First-principles data

At the r²SCAN+rVV10 level, hexagonal TaVS$_{2}$ (space group P6$_{3}$/mmc) shows a net magnetization of 0.00 Bohr magnetons per atom. At the r²SCAN+U level, GdFeO3-type lanthanum vanadite shows a volume of 12.2 A^3/atom. Experiment gives it a volume of 12.08 Å³/atom (diffraction). According to r2SCAN, ScCo2Sn (space group I4/mmm) has a maximum local magnetic moment of 1.31 μB, a magnetisation μ$_{0M}$ of 0.12 T, an absolute DOS spin polarization at E$_{F}$ of 25 % and an energy change from FM to the most stable non-FM ordering of -38 meV per magnetic atom. Measurements on ScCo2Sn (Fm-3m) find a saturation moment per atom of 0.255 μB (at 4.2 or 5 K). Measurements on ScCo2Sn (Fm-3m) find an ordered moment of 0.55 μB (for Co, magnetization at 5 K). At the HSE06 level, HgZnF4 (space group C2/c) shows a computed bandgap energy of 3.88 eV. At the PBEsol+DMFT at 600 K, paramagnetic level, monoclinic MgFe$_{4}$O$_{5}$ (space group C2/m) (double counting: following, bands: pbesol, kelvin: 600) shows a paramagnetic bandgap E$_{g}$ calculated with DMFT of 2.5 eV, a largest long-lived local moment of the paramagnet along a single axis from dynamical mean-field theory of 3.86 μB and a maximum instantaneous local moment along a single axis (DMFT) of 3.87 μB. At the r2SCAN level, rhombohedral GdPaO$_{4}$ (space group R$\bar{3}$m) shows a net magnetization of 0.00 Bohr magnetons per atom. At the r²SCAN+rVV10 level, monoclinic Lu$_{2}$In$_{3}$P$_{5}$ (space group P2/m) shows a net magnetization of 0.00 Bohr magnetons per atom. At the r2SCAN level, the orthorhombic Li$_{2}$Fe$_{2}$Ru$_{2}$O$_{9}$(1 1 1) surface (space group Pbcn) (remark: perhaps lowered by a distortion) shows a surface formation energy of 1.23 J/m^2.